Simulation summary

Q: What does rev-vdW-DF2 give for 1T-tantalum(IV) selenide (-1% strain applied along the [11̄00] axis)?
A: The volume is 22 Å³/atom.
In experiments on unstrained TaSe2 (P63/mmc), the volume is 21.58 Å³/atom (diffraction).

Q: What does rMS-RPBEl give for GaAlN₂ (space group P4/mmm)?
A: The volume is 9 Å³/atom.

Task: estimate the DFT (LDA) result for BaCaTe₂ (space group R3̄m).
Answer: volume 35 Å³/atom

Task: estimate the PET-MAD-S 1.6 (machine-learned potential) result for Ta₂V₂CN (space group P3̄m1).
Answer: volume 12 Å³/atom

Task: estimate the WC result for BaCaS₂ (space group R3̄m).
Answer: volume 27 Å³/atom

Q: What does PET-MAD-S 1.6 (machine-learned potential) give for Rh3Al5 (space group Cmm2)?
A: The volume is 14 Å³/atom.

Task: estimate the hybrid DFT (HSE06) result for BiTeF (space group P6₃mc) ((0001) biaxial strain, ε = +2%).
Answer: volume 29 Å³/atom

Task: estimate the DFT-PBEsol result for Al4P2AsSb (space group R3m).
Answer: volume 23 Å³/atom

Q: What does PET-OMat-S (machine-learned potential) give for Pb2CdSSe2 (space group P-3m1)?
A: The volume is 27 Å³/atom.

Q: What does DFT-PBEsol give for Zr₂Co₂Ag (space group Immm) ((001) biaxial strain, ε = -1.5%)?
A: The volume is 16 Å³/atom.

Q: What does DFT-PBEsol give for PtAu2In (space group I-4m2)?
A: The volume is 17 Å³/atom.

Q: What does HISS+SOC give for InAlAsSb (space group Pmm2) (+1.2% strain applied along the [010] axis)?
A: The volume is 28 Å³/atom.

Task: estimate the DFT (r2SCAN) result for MoSiB₄ (space group Immm).
Answer: volume 9 Å³/atom

Q: What does PET-OMat-S (machine-learned potential) give for zinc-blende BeS (space group F-43m) (-1% uniaxial strain along [001])?
A: The volume is 14 Å³/atom.

Task: estimate the r2SCAN+rVV10 result for Ti₁₀CdIn (space group C2/m) (-3% strain applied along the [100] axis).
Answer: volume 17 Å³/atom

Task: estimate the DFT-PBEsol result for Sc₃Li₂Zn (space group P4/mmm).
Answer: volume 20 Å³/atom

Task: estimate the PET-MAD-S 1.6+D3(BJ) (machine-learned potential) result for GeAsSe (space group Pnna) ((001) biaxial strain, ε = +1.5%).
Answer: volume 26 Å³/atom
Experimentally, unstrained GeAsSe (Pnna) has a volume of 24.94 Å³/atom (diffraction).

Q: What does DFT-PBEsol give for Hg₂SeS (space group P4̄m2)?
A: The volume is 27 Å³/atom.

Task: estimate the OFR2 result for Ni2Au (space group I4/mmm).
Answer: volume 13 Å³/atom

Task: estimate the DFT (LDA) result for ZrSn₃Se₈ (space group P2/m).
Answer: volume 25 Å³/atom

Q: What does DFT-PBEsol give for Co₂VSi₃ (space group P4̄m2)?
A: The volume is 13 Å³/atom.

Q: What does hybrid DFT (HSE06) give for Cu2Sb-type manganese aluminum germanide ((110) biaxial strain, ε = +2%) (remark: doubtful)?
A: The volume is 17 Å³/atom.
When unstrained MnAlGe (P4/nmm) is measured, the volume is 15.15 Å³/atom (diffraction).

Q: What does hybrid DFT (HSE06) give for SrHfO3 (space group Imma)?
A: The volume is 14 Å³/atom.

Task: estimate the SevenNet-0 (machine-learned potential) result for MoNiCu (space group P-6m2).
Answer: volume 13 Å³/atom